According to LDA, orthorhombic AlIn2AsSb2 (space group Imm2) (under 3 GPa pressure) has a volume of 27.8 Å³ per atom.
At the PBEsol level, trigonal Li2F (space group P-3m1) shows a volume of 11.8 Å³ per atom.
At the r²SCAN+D3(BJ) level, YOs4Sb12 (space group Im-3) shows a volume of 23.7 Å³ per atom.
At the PET-OMAD-S (machine-learned potential) level, monoclinic SnPbSSe (space group P2/m) shows a volume of 26.1 Å³ per atom.
As measured, GaAs (F-43m) has a volume of 22.59 Å³/atom (diffraction). According to PBE, zinc-blende gallium monoarsenide (space group F-43m) has a volume of 23.7 Å³ per atom.
In the lab, W (Im-3m) shows a volume of 15.85 Å³/atom (diffraction). At the LAK level, cubic W (wolfram) (space group Im-3m) shows a volume of 16.2 Å³ per atom.
At the PET-OMAD-S (machine-learned potential) level, rhombohedral Ti3WHfC5 (space group R3m) (ε_[0001] = +1%, uniaxial) shows a volume of 10.4 Å³ per atom.
According to PW91, trigonal IrRu6 (space group P-3m1) (under 1.5 GPa pressure) has a volume of 13.9 Å³ per atom.